Computed values

When LiKSe (P4/nmm, No. 129) is calculated with PET-OMAD-S (machine-learned potential), the G<sub>VRH</sub> is 15.37 GPa, the isotropic Young's modulus in the Voigt–Reuss–Hill (VRH) scheme is 38.18 GPa, the elastic constant C<sub>11</sub> is 48.69 GPa, the elastic constant C<sub>12</sub> is 11.35 GPa, the elastic constant C<sub>13</sub> is 16.54 GPa and the elastic constant C<sub>33</sub> is 36.36 GPa.

As measured, SiSe2 (Ibam) has a density of 3.65 g/cm³. We ran PBEsol on silicon(IV) selenide (P3<sub>2</sub>21, No. 154) and found that its crystallographic density D<sub>x</sub> is 4.175 g/cm3, its mean NN distance is 2.302 Å, its unit cell dimension a is 5.970 Å, its c-axis lattice parameter is 7.192 Å and its Se-site bond length averaged over the 2 nearest neighbours is 2.304 Å.

When Al<sub>8</sub>Os<sub>3</sub>Ru (Immm, No. 71) is calculated with PET-OMAD-S (machine-learned potential), the volume per atom is 13.8 Å^3/atom.

When rocksalt barium sulphide (+0.75% (111) biaxial strain) is calculated with RPBE, the conduction-band effective mass is 0.47 m_0.

Measurements on BN (hexagonal, P63/mmc) find a band gap of 5.8 eV (direct). We ran HSE03 on w-boron nitride and found that its computed bandgap energy is 6.27 eV.

As measured, unstrained Be2MgN2 (P-3m1) has a volume of 7.70 Å³/atom (diffraction). We ran PET-MAD-S 1.6 (machine-learned potential) on Be<sub>2</sub>MgN<sub>2</sub> (P-3m1, No. 164) (-1% [0001] uniaxial strain) and found that its volume per atom is 7.5 Å^3/atom.

We ran LDA on Cd<sub>2</sub>STe (P-4m2, No. 115) and found that its computed bandgap energy is 0.29 eV.

We ran GW (G₀W₀@LDA) on GaInScN<sub>3</sub> (P3m1, No. 156) and found that its computed bandgap energy is 2.65 eV.

We ran PBEsol on InAl<sub>2</sub>Cu<sub>3</sub>O<sub>6</sub> (C2/m, No. 12) and found that its speed of sound (shear waves, polycrystal) is 3.375 km/s and its Debye temperature from elastic wave velocities is 505.0 K.

When rocksalt calcium monoselenide is calculated with WC+SOC, the conduction-band effective mass is 0.37 m_0.

Measurements on unstrained SiO2 (low quartz, P3121) find a thermal conductivity of 10.4 W/(m K) (single crystal, along c, 298 K). Measurements on unstrained SiO2 (quartz, P3121) find a thermal conductivity of 7.1 W/(m K) (approximate value for the rock-forming mineral) and a thermal conductivity of 7.243 W/(m K) (single crystal, in the basal plane, 273 K). We ran PET-OMat-S+D3(BJ) (machine-learned potential) on α-quartz SiO2 (P3121) (+0.5% biaxial strain in the (0001) plane) and found that its mean κ<sub>lat</sub> (T = 300 K) is 7.671 W/m·K, its 300 K lattice thermal conductivity (LTC) transverse to the c axis is 5.692 W/m·K, its c-axis κ<sub>lat</sub> at room temperature is 11.63 W/m·K and its directionally averaged lattice thermal conductivity at room temperature without isotope scattering is 7.690 W/m·K.

When AlNb<sub>2</sub>C MAX phase (P6<sub>3</sub>/mmc, No. 194) (-1.5% (10-10) biaxial strain) is calculated with r2SCAN, the electronic density of states near the Fermi level (within about 0.2 eV) is 0.367 states/eV per atom, the E<sub>strained</sub> − E<sub>unstrained</sub> is 7.724 meV per atom and the ⟨σ<sub>∥</sub>⟩ (tension positive) is -5.712 GPa.